{"formula": "In14Zn9Te6Se24(130) slab", "sg": "C2", "xc": "r2SCAN+rVV10", "E_surf [J m⁻²]": 0.47}
{"formula": "Bi16Te23", "sg": "C2/m", "xc": "PBEsol", "V/N [Å³ per atom]": 43.6}
{"formula": "ZnI2", "sg": "P1", "xc": "r²SCAN", "total magnetic moment per atom [μB/atom]": 0.00}
{"formula": "K2S", "sg": "P-62m", "xc": "r2SCAN+rVV10", "V/N [Å³ per atom]": 29.7, "measured": "K2S (Fm-3m): volume = 33.65 Å³/atom (diffraction)"}
{"formula": "Ti15FeO32", "sg": "I-4m2", "xc": "r2SCAN+U", "remark": "the magnetic order is undecided", "total magnetic moment per atom [μB/atom]": 0.08}
{"formula": "Nb2NiSrBa2O9", "sg": "P-3m1", "xc": "r²SCAN", "total magnetic moment per atom [μB/atom]": 0.00}
{"formula": "Al16CuPd6Sc6", "sg": "Fm-3m", "xc": "r²SCAN", "remark": "the magnetic order is undecided", "total magnetic moment per atom [μB/atom]": 0.10}
{"formula": "LiZn10GaGe8Se16S12", "sg": "C2", "case": "(110) surface", "xc": "r2SCAN+rVV10", "E_surf [J m⁻²]": 0.61}